Computed values

PBEsol gives InAl6P2As5 (Imm2) (on the lattice of GaAl6P2As5) a computed direct band gap of 1.175 eV. OFR2 gives Ir5Co (#38) (ferromagnetic alignment) a magnetic moment per atom of 0.31 Bohr magnetons per atom. PET-MAD-S 1.6+D3(BJ) (machine-learned potential) gives Hf3Si3N8 (#5) a lowest zone-centre optic mode frequency (negative when imaginary) of 64.68 cm-1. PBEsol predicts that Al3BNP3 (#8) has a 50th-percentile optical transition energy of 4.544 eV, a polycrystalline shear modulus in the Voigt-Reuss-Hill approximation of 59.52 GPa, a Young's modulus (Voigt–Reuss–Hill average) of 150.4 GPa, a Poisson's ratio (Voigt–Reuss–Hill average) of 0.264, a longitudinal sound speed in the polycrystalline material of 8.345 km s⁻¹ and a transverse acoustic velocity vT in polycrystalline form of 4.729 km s⁻¹. PET-OMAD-S (machine-learned potential) gives La2Pd3CuIn4 (P-4m2) a V/N of 22.2 A^3/atom. r2SCAN gives Cr3FeCo4 (#42) a V/N of 10.3 A^3/atom. HSE06+BSE gives titanite-type CaGe2O5 (#15) (pressure: 4 GPa) a reflectivity at 589 nm of 10.39 % and a 589 nm refractive index of 1.951. HSE06 predicts that BaBiSe2F (#129) (remark: doubtful: two programs disagree under PBEsol) has a hole effective mass mh* harmonically averaged over directions of 0.239 m_e. revTPSS gives NiFe (#129) a magnetic moment per atom of 1.54 Bohr magnetons per atom. As measured, NiFe (alloy, Fm-3m) has a saturation moment per atom of 1.64 μB (magnetic induction). r²SCAN-L gives CsRb2ReO4 (#82) a computed direct band gap of 2.283 eV. r2SCAN gives MgY3Ga2 (P4/mmm) a formation energy from the elements of -0.50 eV atom⁻¹. r2SCAN gives Ir8Si (I4/mmm) (on the lattice of Ni8Si) a mean nearest-neighbour distance of 2.415 Å and an avg. NN distance at the Ir site (12 neighbors) of 2.458 Å. PET-OMat-S+D3(BJ) (machine-learned potential) predicts that In2Ga5As7 (#160) (remark: without LO-TO splitting) has a highest-frequency Γ mode without LO–TO splitting of 266 cm-1. HSE06 predicts that Y3ScO6 (#146) (under uniaxial strain of +0.8% in the [0001] direction) has a V/N of 13.7 A^3/atom. r2SCAN predicts that ZrCoZn5 (#123) ((001) biaxial strain, ε = -1.6%) has a strain along the (001) plane normal of 2.413 %. r2SCAN gives CoPtCu5 (R3m) (-2.4% biaxial strain in the (0001) plane) a strain along the (0001) plane normal of 1.593 %.